Calculations on AlGa<sub>3</sub>P<sub>4</sub> (P-43m, #215) with LDA yield a G<sub>VRH</sub> of 51.36 GPa, a Hill Young's modulus E<sub>H</sub> of 129.8 GPa, a C<sub>11</sub> of 139.2 GPa, a C<sub>12</sub> of 68.07 GPa and a C<sub>44</sub> of 65.70 GPa. Calculations on N substituting for O (next to 1 Mg and 3 Zn) in MgZnO2 (P3m1) (5.56% N) with r²SCAN yield a net μ<sub>spin</sub> per cell of 1 Bohr magnetons and a largest single-site spin moment (m<sub>max</sub>) of 0.560 Bohr magnetons. Calculations on N<sub>2</sub>SiZn(11-20) surface (R3m, #160) (9.2 Å thick film) with PBEsol+D3(BJ) yield an E<sub>vac</sub> − E<sub>CBM</sub> of 4.3 eV. Calculations on O<sub>4</sub>SeZn(001) surface (P2/c, #13) (9.6 Å thick film) with PBEsol (remark: doubtful: the cells may differ in a second way, such as a distortion that only some of them made, so their differences needn't come from the stated change) yield a VBM depth below vacuum of 8.2 eV. With HSE06, we obtain for the (11-20) surface of LiScTe2 (R3m) (9.2 Å film) a VBM depth below vacuum of 5.2 eV. With PBE+D3(BJ), we obtain for a neutral Te vacancy (site 2 of 2) in Sn2SSeTe2 (P3m1) (24-atom cell) a mean radial shift ⟨Δr⟩ of the defect's first neighbours (negative if inward) of -0.014 angstrom and a maximum atomic displacement in the host lattice of 0.107 angstrom. Calculations on a P-on-As substitution (site 1 of 2) in Al<sub>3</sub>As<sub>2</sub>Sb (P3m1, #156) (1 of 8 replaced) with PET-OMat-S+D3(BJ) (machine-learned potential) yield an energy of substitution of -0.2 eV. With PBE+D3, we obtain for an isolated sheet of 1T-Se<sub>2</sub>Sn (P-3m1, #164) (layer count 2) a theoretical smallest valence-to-conduction band gap at the same k-point of 0.951 eV. When bulk Se2Sn (P-3m1) is measured, the smallest direct gap is 1.62 eV (optical measurement). Calculations on O<sub>3</sub>PdSr<sub>2</sub>(010) surface (Immm, #71) (4.0 Å thick film) with PBEsol yield an E<sub>vac</sub> − E<sub>CBM</sub> of 2.8 eV. With PET-MAD-S 1.6 (machine-learned potential), we obtain for C<sub>2</sub>HfZr(11-20) surface (R-3m, #166) (9.9 Å thick film) an E<sub>surf</sub> of 3.6 J m⁻². Calculations on an isolated sheet of Te<sub>4</sub>TiZr (P2/m, #10) (1 ML) with PBE+D3(BJ) yield a formation energy per atom of -0.6 eV/atom. Calculations on Cu substituting for Co in PtCoO2 (R-3m) (14.3% Cu) with PBEsol yield a unit-cell edge length a of 2.816 angstrom, a c-axis length of 17.81 angstrom, a mean dopant-site bond length (CN = 6) of 1.966 angstrom and a change in average atomic volume of 1.009 %. Calculations on an Au-on-Mg substitution (site 3 of 3) in Mg<sub>5</sub>O<sub>6</sub>Zn (C2/m, #12) (with 6.67% gold) with HSE06@PBE (remark: doubtful) yield a theoretical width of the largest electronic gap close to E<sub>F</sub> of 1.761 eV. Calculations on a neutral Ca vacancy in α-CaF<sub>2</sub> (supercell of 24 atoms, under fluorine-rich conditions) with PBEsol yield a ΔE<sub>f</sub> of 2.1 eV. Calculations on CsI<sub>3</sub>(001) surface (Pnma, #62) (5.2 Å thick film) with PET-OMAD-S+D3(BJ) (machine-learned potential) yield an E<sub>surf</sub> of 0.2 J m⁻². With PBE+D3(BJ), we obtain for CGe<sub>3</sub> (P3m1, #156) an electronic density of states near the Fermi level (within about 0.2 eV) of 0.191 states/eV per atom and a mean magnitude of the group velocity on the Fermi surface of 4.697 10⁵ m/s. With rigid-ion Morse (force field), we obtain for MgO<sub>4</sub>SiZn (Imma, #74) a bulk modulus B<sub>0</sub> of 189 GPa. Calculations on CoNiSi<sub>2</sub>(110) surface (Pmm2, #25) (6.6 Å thick film) with LDA yield a net magnetization of 0.0 μB/atom. With vdW-DF-C09, we obtain for a sheet of Bi4Sb2Te2S7 an E<sub>vac</sub> − E<sub>CBM</sub> of 5.1 eV. With PBEsol, we obtain for a neutral Sb vacancy (next to 1 Ga and 3 In) in Al<sub>2</sub>Ga<sub>2</sub>InSb<sub>5</sub> (Cm, #8) (30-atom host supercell) a mean radial shift ⟨Δr⟩ of the defect's first neighbours (negative if inward) of -0.427 angstrom and a maximum atomic displacement in the host lattice of 0.641 angstrom. Calculations on a neutral Cr vacancy in CaCrF<sub>4</sub> (I4/mcm, #140) (24-atom host supercell) with r²SCAN yield a mean radial shift ⟨Δr⟩ of the defect's first neighbours (negative if inward) of 0.326 angstrom and a maximum atomic displacement in the host lattice of 0.937 angstrom. With PBEsol, we obtain for a neutral Sc vacancy in InN<sub>2</sub>Sc (R-3m, #166) (+2% biaxial strain in the (0001) plane (cubic {111}), 28-atom supercell) (remark: doubtful: the moment doesn't fit the electron count, so bands are partly filled on this k-mesh) a net μ<sub>spin</sub> per cell of 0.849 Bohr magnetons and a largest single-site spin moment (m<sub>max</sub>) of 0.055 Bohr magnetons. Calculations on A-La<sub>2</sub>O<sub>3</sub>(11-20) surface (7.8 Å thick film) with PBEsol yield an E<sub>vac</sub> − E<sub>CBM</sub> of 1.2 eV. When La2O3 (P-3m1) is measured, the electron affinity is 1.9 eV. With WC, we obtain for AuCd-type MoPt(100) surface (6.7 Å thick film) an electronic density of states near the Fermi level (within about 0.2 eV) of 1.156 states/eV per atom.